According to r²SCAN+rVV10 shifted to the HSE06 gap, monoclinic AlKS2 (#15) has an onset of direct absorption at 1 per μm of 5.02 eV, a computed onset above band gap of 0.43 eV, an onset of direct absorption at 10 per μm of 5.49 eV, a direct absorption at 589 nm of 0.00 per μm and an efficiency of an ideal solar cell 0.5 μm thick by direct absorption of 0.0 %.
At the r²SCAN+U level, orthorhombic Co2NiAgF8 (#65) shows a distance to the next valence band of its spin of 0.09 eV.
As measured, In(OH)3 (Im-3) has a band gap of 5.17 eV. As measured, In(OH)3 (cubic, Im-3) has a band gap of 4.99 eV (powder, UV-vis diffuse reflectance). According to HSE06, In(OH)3 (R-3) has a computed least direct gap of 4.76 eV and a computed band gap with spin-orbit coupling of 4.63 eV.
At the r2SCAN level, TiV2Al2 (P4/mbm) shows a mean Bader basin volume (Ti) of 13.1 Å³, a mean Bader basin volume (V) of 15.2 Å³ and a mean Bader basin volume (Al) of 16.1 Å³.
At the r2SCAN level, tetragonal Hg4Na2K (#139) shows a wavelength (dip in reflectance) of 530 nm and a reflectance (dip in reflectance) of 13 %.
According to r2SCAN, orthorhombic Mg6Ca5Sr (#65) has an interband ε2 (3 eV) of 5.0 and an interband ε2 (5 eV) of 1.9.
At the r²SCAN+rVV10 level, monoclinic ULa2K2S6 (#12) shows a formation energy of -2.06 eV/atom.
At the r2SCAN level, tetragonal RuMn2V3 (#123) shows an electrons per atom (filled shells, V 3d) of 3.9, a band centre from the Fermi level (filled shells, V 3d) of -2.26 eV, an electrons per atom (filled shells, Mn 3d) of 5.8, a band centre from the Fermi level (filled shells, Mn 3d) of -2.69 eV, an electrons per atom (filled shells, Ru 4d) of 7.3 and a band centre from the Fermi level (filled shells, Ru 4d) of -3.43 eV.